DFT results

According to r2SCAN, ScNb₃S₅ in P1, No. 1 has a highest magnetic moment on any atom of 0.25 μ_B and a magnetization of 0.00 T. At the r2SCAN level, K₃LiCa₄(BO₃)₄ in R3, No. 146 shows a computed min. direct gap of 4.60 eV. According to the Bethe-Salpeter equation (on r2SCAN's bands, from G0W0's gap), Rb2SCl6 in Fm-3m (gap: G0W0) has a computed first bright exciton energy (based on the G0W0 gap) of 3.28 eV. At the r2SCAN level, Ru₂BeO in P3m1, No. 156 (spin-paired calculation) shows a V/N of 10.4 Å^3/atom. According to a calculation of effective masses (r2SCAN on HSE06's structure, without spin-orbit coupling), Tl₃AsO₄ (thallous arsenate) in Imm2, No. 44 has an effective hole mass m_h* along the direction of smallest mass of 1.53 m₀, a maximum eigenvalue of the hole effective-mass tensor of 8.51 m₀, a splitting between the top two valence bands at the VBM of 0.38 eV, a smallest vertical gap to the next band up among states near the conduction band edge of 1.32 eV and a minimum splitting between the top two valence bands near the VBM of 0.29 eV. According to r2SCAN, Ni₃ZnN in Cmcm, No. 63 has a total magnetic moment per atom of 0.00 μB/atom. At the r2SCAN+D4 level, rhombohedral diantimony tritelluride in R3̄m, No. 166 shows a density ρ of 6.28 g/cc and an E_hull (compound itself excluded from the hull) of -36 meV/atom. When it is measured, the density is 6.44 g/cm³ (298 K). According to r2SCAN, CsKO₂ in P6₃/mmc, No. 194 has a density ρ of 3.88 g/cc and a cohesive energy E_c of 2.92 eV atom⁻¹. At the r2SCAN+rVV10 level, Cs₃Sb₂I₉ (caesium antimony iodide) in R3m, No. 160 shows a V/N of 44.6 Å^3/atom. When Cs3Sb2I9 (P-3m1) is measured, the volume is 45.73 Å³/atom (diffraction). According to r2SCAN, Cs₂PdCl₄F in I4/mmm, No. 139 has a total magnetic moment per atom of 0.00 μB/atom. At the r2SCAN level, YBe₄Al₈ in I4/mmm, No. 139 shows a total magnetic moment per atom of 0.00 μB/atom. According to r2SCAN+rVV10, WMoO₆ in P2₁, No. 4 has a total magnetic moment per atom of 0.00 μB/atom. According to HSE06, PbSbO2Br in Cmcm has a computed energy band gap of 2.77 eV. When PbSbO2Br (alloy, I4/mmm) is measured, the band gap is 2.67 eV (UV/Vis diffuse reflectance). According to HSE06, BiCuSCl2 in Cmc21 has a V/N of 22.6 Å^3/atom. Measurements on BiCuSCl2 (Cmcm) find a volume of 21.81 Å³/atom (diffraction). At the r2SCAN+rVV10 level, Hf2S in P63/mmc shows a V/N of 19.2 Å^3/atom. At the r2SCAN level, NaZnAs in P4/nmm, No. 129 shows a density ρ of 4.48 g/cc, an E_hull (compound itself excluded from the hull) of -94 meV/atom and a cohesive energy E_c of 2.35 eV atom⁻¹.